Computed values

DFT (PBEsol) predicts that Pd1 Pt3 Si4 in Pmc2$_{1}$, no. 26 has an a of 3.572 Å, a unit-cell parameter b of 11.91 Å and a length of lattice vector c of 5.571 Å. DFT (PBE) predicts that Cd2 S3 Zn1 in P3m1, no. 156 has an a of 4.063 Å and a length of lattice vector c of 20.10 Å. DFT (PBEsol) gives CdZnW2O8 in P2 an a of 4.838 Å, a unit-cell parameter b of 5.843 Å, a length of lattice vector c of 5.004 Å and a cell angle beta (conventional cell) of 91.02 degrees. DFT (r2SCAN) gives B substituting for C (BC) (next to 6 Zr) in C4 Nb1 Zr3 in R$\bar{3}$m, no. 166 (1/16 substitution) an a of 3.293 Å, a length of lattice vector c of 32.34 Å, a mean dopant-site bond length (CN = 6) of 2.369 Å and a change in average atomic volume of 0.647 %. DFT (PBE) predicts that sinoite (disilicon dinitride oxide) has an a of 8.965 Å, a unit-cell parameter b of 5.548 Å and a length of lattice vector c of 4.896 Å. When it is measured, a = 8.843, b = 5.473, c = 4.835 Å (on the paper's own axes). DFT (PBEsol) gives Al2 As1 P1 in R3m, no. 160 (+1.2% biaxial epitaxial strain on (0001), i.e. {111} referred to the cubic parent cell) an a of 3.989 Å and a length of lattice vector c of 19.21 Å. DFT (PBEsol) predicts that zinc tungstate in F$\bar{4}$3m, no. 216 has an a of 8.523 Å. DFT (PBEsol) predicts that alpha-sodium metavanadate has an a of 10.65 Å, a unit-cell parameter b of 9.572 Å, a length of lattice vector c of 5.895 Å, a ρ of 2.862 g/cm^3, an average nearest-neighbor distance ⟨d$_{NN}$⟩ of 1.815 Å and a cell angle beta (conventional cell) of 109.7 degrees. As measured, NaVO3 (C2/c) has a = 10.543, b = 9.458, c = 5.876 Å (powder XRD, on the paper's own axes) and a density of 2.91 g/cm³ (α, monoclinic, single crystal, directly measured). DFT (r2SCAN) predicts that Cd3Hg3S2Se4 in P3m1 has an a of 4.303 Å and a length of lattice vector c of 21.06 Å. DFT (PBEsol) gives I1 Se8 Ta2 in I422, no. 97 an a of 9.418 Å and a length of lattice vector c of 12.75 Å. Measurements on it find a = 9.59 Å (high-temperature tetragonal chain structure, diffraction). DFT (PBE) predicts that beta-lead fluoride has an a of 5.995 Å, a ρ of 7.560 g/cm^3, an average nearest-neighbor distance ⟨d$_{NN}$⟩ of 2.596 Å and a minimum nearest-neighbour distance of 2.596 Å. Experiment gives PbF2 (Fm-3m) a = 5.93 Å (β, fluorite, 298 K) and a density of 7.79 g/cm³ (fluorite, 300 K, X-ray density). DFT (PBE) predicts that KSbS2 in C2/c has an a of 8.870 Å, a unit-cell parameter b of 9.474 Å, a length of lattice vector c of 6.977 Å, a ρ of 2.995 g/cm^3, an average nearest-neighbor distance ⟨d$_{NN}$⟩ of 2.662 Å and a cell angle beta (conventional cell) of 121.7 degrees. As measured, it has a = 8.75, b = 8.98, c = 6.84 Å (on the paper's own axes) and a density of 3.19 g/cm³ (direct density measurement). DFT (PBE) predicts that Bi substituting for Mn (BiMn) in manganese sulfide in R$\bar{3}$m, no. 166 (1/14 substitution) has an a of 3.680 Å, a length of lattice vector c of 8.942 Å, a mean dopant-site bond length (CN = 6) of 2.768 Å and a change in average atomic volume of 3.271 %. DFT (PBE) gives Hg substituting for Al (HgAl) (6-fold site) in Al2 Ga1 In1 O6 in Cm, no. 8 (1/6 substitution) an a of 12.91 Å, a unit-cell parameter b of 3.152 Å, a length of lattice vector c of 5.920 Å, a mean dopant-site bond length (CN = 6) of 2.311 Å and a change in average atomic volume of 5.292 %. DFT (r2SCAN) gives K1 Na1 Nb1 O6 Sb1 in F$\bar{4}$3m, no. 216 an a of 7.903 Å. DFT (PBEsol) predicts that Pt substituting for Rh (4-fold site) in MgRh6As4 in P-6m2 (1 in 18) has an a of 7.278 Å, a length of lattice vector c of 3.604 Å, a mean dopant-site bond length (CN = 4) of 2.538 Å and a change in average atomic volume of 0.525 %.